With rVV10, we obtain for a (11-20)-oriented rhombohedral barium lead sulfide BaPbS2 surface (No. 166) (thickness t = 8.7 Å) a calculated band gap Eg of 1.87 eV.
With PBEsol, we obtain for a (11-20)-oriented rhombohedral indium gallium nitride InGaN2 surface (No. 160) (thickness t = 8.4 Å) a calculated band gap Eg of 0.65 eV. In experiments on In0.5Ga0.5N (alloy, wurtzite, P63mc), the band gap is 1.75 eV (film, 295 K, optical absorption).